According to PBE, hcp yttrium [No. 194] has a cell volume per atom of 33 A^3/atom. Experimentally, Y (P63/mmc) has a volume of 33.18 Å³/atom (diffraction).